rhombohedral YZnAsO (11-20) in R-3m, No. 166, 7.8 Å film / HISS / theoretical smallest direct gap 2.096 eV [experiment: bulk YZnAsO (P4/nmm): band gap 1.9 eV (optical)]